formula, symmetry, case, lab value, theory, remark, result
KGaO2, P212121, -, -, DFT-PBEsol, -, magnetic moment per atom 0.00 μB/atom
B1 SrS, -, -, bulk modulus 58 GPa (powder), hybrid DFT (HSE06), -, K_HSE06 52 GPa; shear modulus calculated with the HSE06 hybrid functional 35 GPa; Young's modulus calculated with HSE06 85 GPa
rhombohedral CuCoO₃ (copper cobalt oxide), R-3, -, -, r2SCAN+U, -, formation energy from the elements -0.92 eV/atom
hexagonal Ti₅CuSn₃ intermetallic, P6₃/mcm, -, -, DFT (r2SCAN), -, volume 17.8 Å³ per atom
tetragonal Mn₃Os intermetallic, I4mm, -, -, DFT (r2SCAN), -, density ρ 10.56 g cm⁻³; E_coh per atom 4.53 eV/atom; N(EF) 0.32 per eV per atom
orthorhombic Fe₈Ba₃Ge₂As₆, Amm2, -, -, DFT-PBE, -, formation energy from the elements -0.38 eV/atom
rhombohedral BaTaF₇ (barium tantalum fluoride), R3, -, -, DFT-PBE, -, volume 15.0 Å³ per atom
rhombohedral LiLa₂FeO₆ (lithium lanthanum iron oxide), R-3, -, -, DFT (r2SCAN), -, magnetic moment per atom 0.00 μB/atom
monoclinic Na₂NiSe₂ (sodium nickel selenide), C2/m, "double counting: fixed, kelvin: 600", -, "PBEsol+DMFT at 600 K with a fixed double counting, paramagnetic", -, DMFT bandgap Eg in the PM phase 0.0 eV; DMFT quasiparticle mass enhancement m*/mb 1.6; Sommerfeld coefficient γ per formula unit from DMFT 11.4 mJ/(mol K²); maximum single-axis long-lived local moment of the paramagnetic phase from DMFT 0.4 μ_B; largest DMFT instantaneous local moment m_inst along the spin quantisation axis 1.12 μ_B
Tl3VS4, I-43m, -, volume 26.41 Å³/atom (diffraction), DFT (r2SCAN), -, volume 27.3 Å³ per atom
Cs2TiBr6, Fm-3m, -, "band gap 1.8 eV (vacancy-ordered perovskite, direct)", an optimally tuned hybrid with spin-orbit coupling, -, calculated bandgap 4.00 eV
tetragonal Tl₂PtBr₄ (thallium platinum bromide), P4/mmm, -, -, hybrid DFT (HSE06), -, calculated Eg (direct) 2.60 eV
monoclinic CuN₂O₆, P2₁/c, -, "CuN2O6 (phase not stated): formation enthalpy -302.9 kJ/mol, or -0.3488 eV/atom (298 K)", r2SCAN+rVV10, -, formation energy from the elements -0.38 eV/atom
SnCsBrCl₂ perovskite, P4/mmm, -, "SnCsBrCl2 (alloy, Pm-3m): band gap 2.42 eV (diffuse reflectance)", HSEsol, -, calculated Eg (direct) 0.73 eV; density ρ 3.77 g cm⁻³; energy relative to competing phases 18 meV atom⁻¹
tetragonal BaThV₂O₈ (barium thorium vanadium oxide), I-4m2, -, -, DFT (r2SCAN), -, electronic part of the relative permittivity at the r²SCAN level 3.91
orthorhombic EuRe₂B₆ (europium rhenium boride), Immm, -, -, DFT-PBE, -, G 147 GPa; E-modulus 369 GPa
tetragonal TlCdF₃ (thallium cadmium fluoride), P4mm, -, -, hybrid DFT (HSE06), -, calculated bandgap 5.21 eV
Li2ZnGe2Si2, I-4, -, -, DFT (r2SCAN), -, formation energy from the elements -0.14 eV/atom
half-Heusler SnRhNb, -, -, volume 19.21 Å³/atom (diffraction), r2SCAN+rVV10, -, volume 19.4 Å³ per atom
hexagonal Rb₂Ti₃Ru₃Te₆ (rubidium titanium ruthenium telluride), P-6, -, -, DFT (r2SCAN), -, density ρ 5.86 g cm⁻³; energy relative to competing phases 69 meV atom⁻¹; E_coh per atom 4.20 eV/atom
Mn3NiZnB4, Imm2, -, -, DFT (r2SCAN), -, maximum on-site magnetic moment 2.69 μ_B; μ_0M_s 1.08 T; magnitude of the spin polarization at the Fermi level 17 %; energy advantage of parallel spin alignment over the best alternative arrangement 2 meV per magnetic atom
half-Heusler PdMgSb, -, -, -, DFT (r2SCAN), -, density ρ 6.72 g cm⁻³; energy relative to competing phases -52 meV atom⁻¹; E_coh per atom 3.45 eV/atom; N(EF) 0.40 per eV per atom
trigonal Ce₂Ni₂Sn₇As₉ (cerium nickel tin arsenide), P-3m1, -, -, DFT (r2SCAN), the magnetic order is undecided, maximum on-site magnetic moment 0.67 μ_B; μ_0M_s 0.03 T; magnitude of the spin polarization at the Fermi level 35 %
orthorhombic LiFe₂F₆ (lithium iron fluoride), Cmmm, element: Li, -, r2SCAN+U, -, mean binding energy of lithium in the compound 4.87 eV/atom; V_avg for 100% Li extraction 4.87 V; relative volume increase over the lattice with all lithium extracted -0.8 %; decomposition energy after full lithium extraction (negative if stable) 181 meV atom⁻¹; mean Li extraction potential from full to zero Li content 4.87 V